DFT results

As measured, VCl3 (R-3) has a volume of 22.62 Å³/atom (diffraction). We ran r2SCAN0 on VCl3 (vanadium chloride) (space group R-3) and found that its atomic volume is 25 Å3/atom.